Computed values

GaZr6P2 (P-62m) (+3% biaxial strain in the (0001) plane) was studied in r²SCAN, where its a-axis lattice constant equals 7.479 Å, its lattice constant c equals 3.722 Å, its crystal density equals 6.254 g/cm^3, its mean nearest-neighbour distance equals 2.795 Å, its shortest Ga nearest-neighbour distance equals 2.692 Å and its maximum distance from Ga to its first-shell neighbors equals 3.090 Å.

rhombohedral potassium niobate (R3m) was studied in mBEEF, where its E_form equals -2.80 eV per atom. Measurements on KNbO3 (orthorhombic perovskite, Amm2) find a formation enthalpy of -1336 kJ/mol (powder, 298 K, oxide melt solution calorimetry with thermochemical cycle).

Within LDA+SOC, beta-oxygen (remark: doubtful) is found to have an electron band mass of 3.89 mₑ.

AlSH (P-6m2) was studied in r²SCAN, where its density of states N(E) averaged over approximately EF ± 0.2 eV equals 0.130 states/eV per atom.

A sheet of HfS2 was studied in GGA-PBEsol, where its E_vac − E_CBM equals 5.15 eV.

Cs2N2F (C2/m) was studied in AM05, where its density of states N(E) averaged over approximately EF ± 0.2 eV equals 0.513 states/eV per atom.

Within GGA-PBEsol, PdPt4FeAs (P4/mmm) is found to have a density of states N(E) averaged over approximately EF ± 0.4 eV of 0.566 states/eV per atom, a maximum atom-resolved spin moment of 3.355 μ_B, an E_MCA/V (easy axis positive) of -3.166 MJ/m³ and an orbital magnetic moment μL of the most magnetic species of 0.037 μ_B.

Within MACE-MPA-0 (machine-learned potential), TiNb2GeC4 (P3m1) (on the lattice of Nb2TiSiC4) is found to have a compression modulus of 179 GPa.

SnCu5Si (P4/mmm) (-1% uniaxial strain along [110]) was studied in PET-OMat-S (machine-learned potential), where its strain energy Es equals 0.240 meV/atom and its uniaxial stress (+ tensile, − compressive) equals -0.594 GPa.

Within GAM, C6Br4O6Ru2 (C2/m) (+2.4% shear strain between [100] and [010]) is found to have a computed lowest direct band-gap energy E_dir of 2.254 eV.

graphite (C) (P63/mmc) was studied in r²SCAN+rVV10, where its a-axis lattice constant equals 2.457 Å, its lattice constant c equals 6.650 Å, its crystal density equals 2.294 g/cm^3, its mean nearest-neighbour distance equals 1.419 Å, its shortest C nearest-neighbour distance equals 1.419 Å and its maximum distance from C to its first-shell neighbors equals 1.419 Å. In experiments on it, a = 2.46, c = 6.69 Å (graphite, 293 K) and the density is 3.51 g/cm³ (lonsdaleite).

Si3GeO8 (Immm) was studied in r²SCAN, where its atomic volume equals 8.2 Å3/atom.

Cu4W (R-3m) was studied in GGA-PBEsol, where its minimum optical phonon frequency ω_min at the Γ point (imaginary modes negative) equals 63.27 cm^-1.

Within r²SCAN+D4, C36H22Br3N10 (P-1) (at 0.5 GPa) is found to have a total magnetic moment per atom of 0.01 μ_B/atom.

SrPb5Te6 (C2/m) (+1.5% biaxial strain in the (001) plane) was studied in r²SCAN, where its hole eff. mass (directional harmonic avg.) equals 0.196 mₑ, its strain energy Es equals 2.763 meV/atom and its mean in-plane stress σ∥ (positive = tensile) equals 0.835 GPa.

LiIn5S4Se4 (P-42m) (+2% uniaxial strain along [110]) was studied in r²SCAN, where its average strain perpendicular to the loading direction equals -0.548 %.